Simulation summary

GGA-PBE predicts that L11 PtPd (R-3m, no. 166) has a calculated band gap of 0.0 eV.
LDA predicts that MnP-type CrAs has a calculated band gap of 0.0 eV. Experiment gives it a band gap of 0 eV (a metal, no gap).
GGA-PBEsol gives monoclinic Ti3SiO8 (P2/m, no. 10) (-1.2% (001) biaxial strain) a calculated band gap of 1.5 eV.
GGA-PBEsol gives tetragonal MoMnBa2O6 (P4/mmm, no. 123) a calculated band gap of 0.0 eV.
SCAN predicts that hexagonal BAs (P63/mmc, no. 194) has a calculated band gap of 0.0 eV. When BAs (zincblende, F-43m) is measured, the band gap is 1.82 eV.
PBEsol+SOC predicts that InP (+1% (001) biaxial strain) has a calculated band gap of 0.2 eV. Experimentally, unstrained InP (F-43m) has a band gap of 1.34 eV (298 K).
PW91 gives tetragonal PbAuLiN2 (P-4m2, no. 115) a calculated band gap of 0.0 eV.
r2SCAN+rVV10 predicts that trigonal HgCdSbCl (P3m1, no. 156) (pressurized to 0.5 GPa) has a calculated band gap of 0.0 eV.